DFT results

Q: What does r²SCAN+SOC give for monoclinic Mg<sub>3</sub>Zn<sub>2</sub>HgO<sub>6</sub> (C2)?
A: The calculated smallest direct gap is 1.375 eV.

Task: estimate the HSE06 result for rhombohedral GeBi<sub>2</sub>Te<sub>4</sub> (R3m) (remark: doubtful: the step to a band edge, which was taken from another method's bands, may not hold here).
Answer: calculated smallest direct gap 0.409 eV
Measurements on GeBi2Te4 (R-3m) find a band gap of 0.18 eV.

Task: estimate the HSE06 result for hexagonal BN (P-6m2).
Answer: calculated smallest direct gap 5.841 eV
In the lab, BN (hexagonal layered, P63/mmc) shows a smallest direct gap of 6.36 eV (film, 300 K, photocurrent excitation spectroscopy).

Q: What does PBEsol give for the (0001) surface of corundum-type In2O3 (R-3c) (14.5 Å film)?
A: The calculated smallest direct gap is 1.248 eV.
When bulk In2O3 (bixbyite, Ia-3) is measured, the band gap is 2.9 eV.

Task: estimate the PBEsol result for trigonal Cu<sub>2</sub>InAlO<sub>4</sub> (P-3m1).
Answer: calculated smallest direct gap 1.300 eV

Q: What does HSE06@PBE give for the (11-20) surface of RbYS2 (R-3m) (8.2 Å film)?
A: The calculated smallest direct gap is 3.607 eV.

Q: What does HSE06 give for a sheet of WMoO4 (Cm) (3 layers)?
A: The calculated smallest direct gap is 2.290 eV.

Q: What does HSE06@PBE give for a sheet of rhombohedral BiSbSe<sub>2</sub>Te (R3m) (1 layer thick)?
A: The calculated smallest direct gap is 1.804 eV.
Measurements on bulk BiSbSe2Te (tetradymite solid solution, R-3m) find a band gap of 0.3 eV (77 K, scanning tunneling spectroscopy).

Q: What does PBE+U give for the (110) surface of MgZnO2 (P4/mmm) (12.6 Å film)?
A: The calculated smallest direct gap is 2.984 eV.
In experiments on MgZnO2 (alloy, P63mc), the band gap is 4.5 eV (film).

Task: estimate the PBE0@PBE result for the monoclinic AlPO<sub>4</sub>(001) surface (P2<sub>1</sub>) (4.5 Å thin film).
Answer: calculated smallest direct gap 8.155 eV

Task: estimate the rev-vdW-DF2 result for trigonal ZrSiC<sub>2</sub> (P3m1).
Answer: calculated smallest direct gap 1.160 eV

Task: estimate the PBE result for monoclinic CdBiO<sub>2</sub>Br (P2<sub>1</sub>/m).
Answer: calculated smallest direct gap 2.866 eV

Q: What does rev-vdW-DF2 give for monoclinic H<sub>4</sub>CdZnO<sub>4</sub> (P2/m)?
A: The calculated smallest direct gap is 1.948 eV.

Q: What does HSE06@PBE give for the orthorhombic InAl<sub>2</sub>P<sub>3</sub>(100) surface (Imm2) (5.9 Å thin film)?
A: The calculated smallest direct gap is 1.488 eV.

Task: estimate the PBE0@PBE result for the rock-salt SrS(110) surface (12.9 Å thin film).
Answer: calculated smallest direct gap 3.853 eV
Experimentally, bulk SrS (NaCl type, Fm-3m) has a smallest direct gap of 4.83 eV (single crystal, 2 K, direct gap at X point).

Q: What does HSE06 give for chalcostibite-type CuSbSe<sub>2</sub>?
A: The calculated smallest direct gap is 1.315 eV.

Task: estimate the PBE0@PBE result for the orthorhombic BeZn<sub>2</sub>S<sub>2</sub>Se(010) surface (Imm2) (22.2 Å thin film).
Answer: calculated smallest direct gap 4.427 eV

Task: estimate the HSE06@PBE result for the tetragonal SnCd<sub>2</sub>F<sub>6</sub>(100) surface (I4/mmm) (4.0 Å thin film).
Answer: calculated smallest direct gap 3.987 eV

Task: estimate the RPBE result for the (110) surface of PbCl2 (Fm-3m) (12.2 Å film).
Answer: calculated smallest direct gap 3.529 eV
Experimentally, bulk PbCl2 (orthorhombic, Pnma) has a band gap of 4.88 eV (298 K).

Task: estimate the LDA result for the trigonal InBP<sub>2</sub>(11-20) surface (P3m1) (7.2 Å thin film).
Answer: calculated smallest direct gap 0.978 eV

Q: What does HSE06 give for a (100) film of HfO<sub>2</sub> (about 9 Å thick, with titanium in place of the outermost hafnium)?
A: The calculated smallest direct gap is 3.134 eV.

Task: estimate the MS2 result for a (110) film of CdSe (about 13 Å thick, with sulfur in place of the outermost selenium).
Answer: calculated smallest direct gap 1.374 eV

Q: What does HSE06@PBE give for trigonal GaAl<sub>2</sub>N<sub>3</sub> (P3m1)?
A: The calculated smallest direct gap is 4.343 eV.
In the lab, GaAl2N3 (alloy, P63mc) shows a band gap of 4.87 eV (film, optical transmittance and reflectance).

Task: estimate the HSE06 result for the 3C-SiC(110) surface (F-43m) (15.5-Å-thick slab passivated with hydrogen).
Answer: calculated smallest direct gap 2.633 eV
In the lab, bulk SiC (cubic, F-43m) shows a smallest direct gap of 6.0 eV (300 K).

Q: What does r2SCAN give for a (110) film of SnPtTe<sub>4</sub> (~11 Å thick ({100} of the parent cubic lattice))?
A: The calculated smallest direct gap is 0.208 eV.

Task: estimate the HSE06 result for ScAlN2 (P-6m2).
Answer: calculated smallest direct gap 3.100 eV

Task: estimate the PBE+D2 result for a sheet of monoclinic NbOBrI (C2) (2 layers thick).
Answer: calculated smallest direct gap 0.909 eV

Task: estimate the PBE0@PBE result for the tetragonal YOCl(100) surface (P4/nmm) (7.8 Å thin film).
Answer: calculated smallest direct gap 6.866 eV

Q: What does HSE06@PBE give for the 2H-SiGe(11-20) surface (7.9-Å-thick slab passivated with hydrogen)?
A: The calculated smallest direct gap is 2.848 eV.

Task: estimate the LDA result for 4H-SnS<sub>2</sub>.
Answer: calculated smallest direct gap 1.308 eV
As measured, SnS2 (CdI2 type (C6), P-3m1) has a smallest direct gap of 2.88 eV (direct transition, optical absorption).

Q: What does PBE0@PBE give for a (001) film of Li4NH (about 10 Å thick, with Ag for the outermost Li)?
A: The calculated smallest direct gap is 2.863 eV.

Q: What does PBEsol give for the orthorhombic GeSiO<sub>4</sub>(100) surface (Cmmm) (12.1 Å thin film)?
A: The calculated smallest direct gap is 2.776 eV.